Simulation summary

A neutral S-on-Se antisite in Sn2S3Se in Imm2 (24-atom cell, from the pure elements) was studied in PBE+D3 (remark: doubtful: it includes the strain energy of another functional's geometry), where its formation energy equals -0.22 eV. Within PBEsol, a Cl_C center (next to 6 Mo) in hexagonal ordered W₀.₂₅Mo₀.₇₅C in P6₃/mmc, #194 (1 in 16) is found to have a mean density of states in a window of roughly ±0.4 eV centred on EF of 0.301 states/eV per atom. rhombohedral NaLiTa₂O₆ in R3, #146 was studied in PBEsol (remark: doubtful), where its hole eff. mass (directional harmonic avg.) equals 2.157 m_0. The (112̄0) surface of rhombohedral GeSnSSe in R3m, #160 (6.0 Å film) was studied in r2SCAN, where its ionization potential equals 5.15 eV. Within LDA, tetragonal ordered Hf₀.₅Ti₀.₅N in P4/mmm, #123 is found to have a mean density of states in a window of roughly ±0.4 eV centred on EF of 0.387 states/eV per atom. Within LDA, the (100) surface of orthorhombic ordered Ga₀.₅Al₀.₅ in Aem2, #39 (4.6 Å film) is found to have a calculated electronic band gap of 0.00 eV. Within SevenNet-0 (machine-learned potential), the (112̄0) surface of rhombohedral Hf₃N₂ in R3m, #160 (4.8 Å film) is found to have a surface energy of 1.67 J/m^2. Within PBEsol, the (010) surface of orthorhombic ordered Sn₀.₅Ge₀.₅O₂ in Cmmm, #65 (13.3 Å film) is found to have a conduction band minimum below the vacuum level of 6.69 eV. Within B3LYP, Ca2Ti2MnO8 in C2/m is found to have a magnetic moment per atom of 0.23 μB/atom. Within PBEsol, a Vac_Si⁰ center in cubic Li₁₅Si₄ in I4̄3d, #220 (38-atom cell, Li-rich) is found to have a formation energy of -0.09 eV. When WO3 (P6/mmm) is measured, the volume is 14.99 Å³/atom (diffraction). Within PBE, hexagonal WO3 in P6/mmm is found to have an atomic volume of 15.2 Å^3/atom. An Y_Hf center (site 2 of 2) in orthorhombic ordered Hf₀.₇₅Zr₀.₂₅O₂ in Pmm2, #25 (1 in 6) was studied in r2SCAN (remark: doubtful), where its total spin magnetic moment of the cell equals 0.993 Bohr magnetons. In experiments on PtAl (P213), the formation enthalpy is -47.95 kcal/mol (298 K). Within LDA, PtAl in P4/mmm (remark: doubtful: it includes the strain energy of another functional's geometry) is found to have an enthalpy of formation of -0.92 eV per atom. trigonal Li₂ZnSi₃ in P3m1, #156 was studied in MACE-MPA-0 (machine-learned potential), where its atomic volume equals 15.7 Å^3/atom. The (100) surface of orthorhombic In₂GaP₃ in Imm2, #44 (6.1 Å film) was studied in HSE06@PBE, where its calculated lowest direct band-gap energy E_dir equals 1.635 eV. The (100) surface of monoclinic ZrTa₄C₅ in C2/m, #12 (18.3 Å film) was studied in PBEsol, where its mean density of states in a window of roughly ±0.2 eV centred on EF equals 0.329 states/eV per atom. Within LDA, monoclinic Al₅InN₆ in C2/m, #12 (remark: doubtful: it includes the strain energy of another functional's geometry) is found to have an enthalpy of formation of -1.25 eV per atom. Within PET-OMAD-S+D3(BJ) (machine-learned potential), the (110) surface of zinc-blende CdTe in F-43m (11.5 Å film) is found to have a surface energy of 0.48 J/m^2. Within LAK, orthorhombic ordered Ta₀.₂₅Nb₀.₇₅O₂ in Pmmm, #47 is found to have a mean density of states in a window of roughly ±0.4 eV centred on EF of 0.406 states/eV per atom. The (100) surface of orthorhombic nickel germanide in Pnma, #62 (10.6 Å film) was studied in PBEsol, where its mean density of states in a window of roughly ±0.2 eV centred on EF equals 0.442 states/eV per atom. rhombohedral Ga₂AlInO₆ in R3, #146 was studied in PBE (remark: doubtful: it includes the strain energy of another functional's geometry), where its ΔH_mix relative to GaAlO₃ (R32) and GaInO₃ (R32) equals 3.944 meV per atom. The (100) surface of orthorhombic Hf₂PbSi in Pmn2₁, #31 (7.9 Å film) was studied in PBE, where its mean nearest-neighbor separation equals 2.739 Å, its distance between the top and bottom atomic planes of the slab equals 6.649 Å and its minimum atomic pair distance r_min equals 2.658 Å. Within r2SCAN, the (0001) surface of rhombohedral Al₂S₃ (aluminium sulfide) in R3̄c, #167 (10.9 Å film) (remark: doubtful: it includes the strain energy of another functional's geometry) is found to have a surface energy of 0.26 J/m^2. The (010) surface of orthorhombic CdHg₄Se₄Te in Imm2, #44 (4.5 Å film) was studied in PBE+D3(BJ) (remark: doubtful: it includes the strain energy of another functional's geometry), where its surface energy equals 0.27 J/m^2. The (101̄0) surface of rhombohedral RhCo in R3̄m, #166 (4.5 Å film) was studied in PBEsol, where its mean nearest-neighbor separation equals 2.421 Å, its distance between the top and bottom atomic planes of the slab equals 3.416 Å and its minimum atomic pair distance r_min equals 2.377 Å. Within PBEsol, an O_F center in tetragonal VF₂ (vanadium(II) fluoride) in P4₂/mnm, #136 (under +0.5% of biaxial strain in the (001) plane, 1 in 16) is found to have an energy of substitution of -0.63 eV. Within r2SCAN, Zr4Sc2GaTe2 in Amm2 is found to have a volumetric mass density of 6.613 g/cm³, a mean nearest-neighbor separation of 2.850 Å, a lattice constant a of 3.899 Å, a cell length b of 13.16 Å, a c-axis length of 7.634 Å and a mean separation ⟨d⟩ between scandium and its 11 closest neighbors of 3.120 Å. Within PBE, a Vac_Li⁰ center in orthorhombic LiMg in Amm2, #38 (under -1.5% of biaxial strain in the (10-10) plane, 32-atom cell, Li-rich) is found to have a formation energy of 0.82 eV. Within PBEsol, a S_P⁰ center in orthorhombic NbPS in Immm, #71 (30-atom cell, from the pure elements) (remark: doubtful: it includes the strain energy of another functional's geometry) is found to have a formation energy of 0.18 eV. rhombohedral PbSiAs₂ in R3m, #160 was studied in PET-OMat-S+D3(BJ) (machine-learned potential) (remark: without LO-TO splitting), where its highest Γ-point phonon frequency equals 425 1/cm. Within PBE0@PBE, the (11-20) surface of Mg2PBr in R3m (4.2 Å film) is found to have a conduction band minimum below the vacuum level of 2.96 eV. ZrTiSi2 in Pmn21 was studied in PET-OMAD-S (machine-learned potential), where its modulus of rigidity (Hill average) equals 93.12 GPa and its VRH Young's modulus equals 229.2 GPa.